| Formula | Space group | Case | Functional | Remark | Cell volume per atom [A^3/atom] | experiment |
|---|---|---|---|---|---|---|
| intermetallic La2AgAuIn6 | P4mm, #99 | 2 + 2 superlattice | r2SCAN meta-GGA | - | 25.5 | - |
| La2Y2GePTe2 | Cmmm | 1 + 1 superlattice | r2SCAN meta-GGA | - | 29.5 | - |
| AuCd-type MoPt | - | - | SevenNet-0 (machine-learned potential) | - | 15.5 | - |
| SiTe2 | Pa-3 | - | PET-OMat-S (machine-learned potential) | - | 27.0 | - |
| K2Au4AsP | Pc, #7 | 2 + 2 superlattice | PET-OMat-S (machine-learned potential) | doubtful: it relaxed to a cell whose proportions differ from the given one's by over 8% | 33.2 | - |
| CaNiPdGeSi | Pma2, #28 | 2 + 2 superlattice | HISS | - | 16.7 | - |
| HfRuSi (hafnium ruthenium silicide) | P-6m2, #187 | - | MACE-MPA-0 (machine-learned potential) | - | 16.0 | - |
| intermetallic NbMo4 | I4/m, #87 | - | r2SCAN meta-GGA | - | 16.1 | - |
| SnO (tin oxide) | Pbcm, #57 | - | r2SCAN+rVV10 | - | 17.7 | SnO (P4/nmm): volume 18.13 Å³/atom (296 K, diffraction) |
| intermetallic Ti2CoRhCu2 | Amm2, #38 | 1 + 1 superlattice | SevenNet-0 (machine-learned potential) | doubtful: it relaxed to a cell whose proportions differ from the given one's by over 8% | 13.4 | - |
| intermetallic Sc2Fe2CoAl | C2/m, #12 | - | PET-OMat-S (machine-learned potential) | - | 14.8 | - |
| 2H-GaP | - | - | DFT (PBEsol) | - | 20.1 | GaP (F-43m): volume 20.24 Å³/atom (diffraction) |
| intermetallic TiPdAu | Cmme, #67 | 2 + 2 superlattice | r2SCAN meta-GGA | - | 16.1 | - |
| intermetallic Ni2Au | P-3m1, #164 | - | SevenNet-l3i5 (machine-learned potential) | - | 13.8 | - |
| CuNi | P-3m1 | 2 + 2 superlattice | CHGNet 0.3.0 (machine-learned potential) | - | 11.2 | - |
| TiMoS2Te2 | P3m1 | - | rVV10 | - | 23.0 | - |
| intermetallic Fe2CoPdNi4 | Pmma, #51 | 2 + 2 superlattice | EAM (force field) | - | 11.7 | - |
| intermetallic Ti4Fe3Ir | P4/mmm, #123 | - | PET-OMat-S (machine-learned potential) | - | 13.5 | - |
| Ir2GaGe (iridium gallium germanide) | Pmc21, #26 | 1 + 1 superlattice | PET-OMat-S (machine-learned potential) | - | 15.5 | - |
| intermetallic Zr4TaWAu2 | P4/mmm, #123 | 1 + 1 superlattice | rev-vdW-DF2 | - | 19.4 | - |
| intermetallic HfNb2 | Cmcm, #63 | - | HSE06 hybrid DFT | - | 19.4 | - |
| intermetallic HfNbCr4 | F-43m, #216 | - | MACE-MPA-0 (machine-learned potential) | - | 14.6 | - |
| intermetallic Pt4Ag2InGa | P4/mmm, #123 | 1 + 1 superlattice | r2SCAN meta-GGA | - | 16.1 | - |
| intermetallic Ti4Ni3Pt3 | Amm2, #38 | 1 + 1 superlattice | HSE06 hybrid DFT | - | 14.2 | - |
| KAgBr2 (potassium silver bromide) | Pmmm, #47 | 3 + 3 superlattice | DFT (PBEsol) | - | 28.3 | - |
| cubic BaZrO3 | - | - | r2SCAN meta-GGA | - | 14.9 | volume 14.73 Å³/atom (diffraction) |
| intermetallic TaFe4Zn | F-43m, #216 | - | DFT (PBEsol) | - | 12.1 | - |
| Ti2W2C3 | C2/m | - | PET-MAD-S 1.6 (machine-learned potential) | - | 11.2 | - |
| Sc3Sb2Te | P-3m1 | - | r2SCAN meta-GGA | - | 25.5 | - |
| HfNbSeSTe2 | P3m1 | 2 + 2 superlattice | rVV10 | - | 26.0 | - |
| intermetallic Ti2NbMo3 | C2/m, #12 | - | PET-MAD-S 1.6 (machine-learned potential) | - | 16.4 | - |
| Cr4Ga | I4/m | - | r2SCAN meta-GGA | - | 11.7 | - |